DFT results

r2SCAN meta-GGA run on K₂MoO₄ (#12) finished: high-frequency dielectric constant ε∞ (r2SCAN) = 2.60
r2SCAN meta-GGA run on SrCuH₃ (#221) finished: atomic volume = 10.5 Å3/atom
r2SCAN meta-GGA run on CsScI₃ (#194) finished: D_calc = 4.50 g/cm3, energy above the lowest-energy combination of other phases = 0 meV per atom, cohesive energy = 3.23 eV atom⁻¹, electronic DOS g(EF) = 0.42 per eV per atom
GGA-PBE run on KBO₂ (#122) finished: atomic volume = 10.3 Å3/atom; vs measured: KBO2 (R-3c): volume = 14.37 Å³/atom (diffraction)
r2SCAN meta-GGA run on KCuTe (#194) finished: atomic volume = 28.6 Å3/atom; vs measured: volume = 28.57 Å³/atom (diffraction)
r2SCAN meta-GGA run on Rb₅Lu(O₂)₄ (#23) finished: formation enthalpy = -1.44 eV atom⁻¹
r²SCAN+rVV10 run on Ag₂CoBr₄ (#121) finished: largest atom-resolved magnetic moment = 2.49 μB, net magnetization = 0.00 T, energy of the lowest non-ferromagnetic order relative to the ferromagnetic state = -2 meV per magnetic atom
r²SCAN+D4 run on GaF₃ (#148) finished: atomic volume = 12.7 Å3/atom; vs measured: GaF3 (R-3c): volume = 11.77 Å³/atom (293 K, diffraction)